Formula; Symmetry; Method; Atomic volume [Å3/atom]; experiment
CaZnPb; P3m1; r²SCAN; 25.6; -
double perovskite MoMnBa2O6; -; r2SCAN+U; 13.8; volume = 13.69 Å³/atom (diffraction)
NaSiH3; P63mc; r²SCAN; 17.8; -
UNi2O6; P312; r²SCAN; 10.6; -
ZrSr2Cl8; P-1; r²SCAN; 29.4; -
Co2Mn3Si3; P63/mcm; r²SCAN; 11.9; -
Ir4Fe4B; P4/mmm; r²SCAN; 12.7; -
RbIO4; I41/amd; r²SCAN; 22.0; RbIO4 (I41/a): volume = 19.04 Å³/atom (diffraction)
AuCoSe2Br4; C2; r2SCAN+rVV10; 26.0; -
Sr2BN5; C2/m; r²SCAN; 18.1; -
CsCoO2; Cc; r²SCAN; 17.9; -
Li3BSe3; P63/m; GGA-PBE; 25.1; -
Pd2Li9; C2/m; r²SCAN; 15.8; -
hexagonal HgO; P3121; r2SCAN+rVV10; 16.0; HgO (Imm2): volume = 16.13 Å³/atom (diffraction)
TlLu3B; Pm-3m; r²SCAN; 23.3; -
FeMn2KS4; P2/c; r²SCAN; 25.7; -
Cr2RbCl5; Cmmm; r2SCAN+U+rVV10; 25.5; -
CuCsH2; I4/mcm; r²SCAN; 21.5; -
PtTeS; P63/mmc; r2SCAN+rVV10; 25.4; -
Sr3FeO5; Immm; r2SCAN+U+rVV10; 14.1; -
Ni3Ti5; I4/mcm; r²SCAN; 14.3; -
MoMgNaF6; P42nm; r2SCAN+U; 12.7; -
Pt7Y8As5; P4/mmm; r²SCAN; 21.7; -
GaNi3C; Pm-3m; r²SCAN; 10.5; -
Pt2LuLa; Cmcm; r²SCAN; 22.4; -
Be2W; Fd-3m; r²SCAN; 10.4; -
NiTh2C3; Immm; r²SCAN; 15.2; -
(H3O)Cs3(SO4)2·H2O; P1; r²SCAN; 16.1; -
Cu2Na2TeO6; C2/m; r²SCAN; 12.3; volume = 12.23 Å³/atom (200 K, diffraction)
MoCrAc2O6; P21/m; r2SCAN+U; 13.2; -
PaYRa2O6; Fm-3m; r²SCAN; 17.4; -
RuP3; P-1; r²SCAN; 15.5; -